Task: estimate the MACE-MPA-0 (machine-learned potential) result for ordered Sc₂Te₀.₂₅Se₀.₇₅ (#107).
Answer: average volume per atom 22.8 Å³ per atom

Q: What does PET-OMat-S (machine-learned potential) give for PbHgSe₂ (#123)?
A: The average volume per atom is 28.0 Å³ per atom.

Task: estimate the PET-OMAD-S (machine-learned potential) result for ordered Sc₀.₇₅Al₀.₂₅N (#10) ((100) plane strained biaxially by +0.75%).
Answer: average volume per atom 10.6 Å³ per atom

Task: estimate the PET-OMAD-S (machine-learned potential) result for MgScAl6 (P4/mmm) (+0.5% biaxial strain in the (001) plane).
Answer: average volume per atom 17.3 Å³ per atom

Task: estimate the rVV10 result for NbPt₃S₃Se₅ (#156) (ε_[0001] = +1.5%, uniaxial).
Answer: average volume per atom 21.6 Å³ per atom

Task: estimate the HISS result for YGa₃ (#139).
Answer: average volume per atom 19.5 Å³ per atom

Task: estimate the SevenNet-0 (machine-learned potential) result for TiMoTaO₆ (#163) (ε_[112̄0] = -1.5%, uniaxial).
Answer: average volume per atom 11.7 Å³ per atom

Task: estimate the DFT-HSE06 result for YAuPd₄ (#216).
Answer: average volume per atom 17.4 Å³ per atom

Q: What does DFT-PBEsol give for In5GaSb3As3 (Cm)?
A: The average volume per atom is 30.4 Å³ per atom.

Q: What does SevenNet-l3i5 (machine-learned potential) give for LaYAl₂O₆ (#155)?
A: The average volume per atom is 10.8 Å³ per atom.

Q: What does BEEF-vdW give for LaZnSi₂ (#11) (ε_[100] = +1.5%, uniaxial)?
A: The average volume per atom is 20.3 Å³ per atom.

Task: estimate the PET-MAD-S 1.6 (machine-learned potential) result for MgIr₂Ge₂ (#59).
Answer: average volume per atom 16.4 Å³ per atom

Task: estimate the HSE06+D3 result for GeF4 (C2/c).
Answer: average volume per atom 15.7 Å³ per atom
In the lab, GeF4 (I-43m) shows a volume of 16.50 Å³/atom (diffraction).

Q: What does DFT-PBEsol give for Ca₂TiRh₃ (#166)?
A: The average volume per atom is 17.9 Å³ per atom.

Task: estimate the MACE-MPA-0 (machine-learned potential) result for quaternary Heusler MnFeCoGa (F-43m) (+1.5% biaxial strain in the (001) plane).
Answer: average volume per atom 12.0 Å³ per atom

Q: What does DFT-PBEsol give for V₂CrMn (#123)?
A: The average volume per atom is 11.7 Å³ per atom.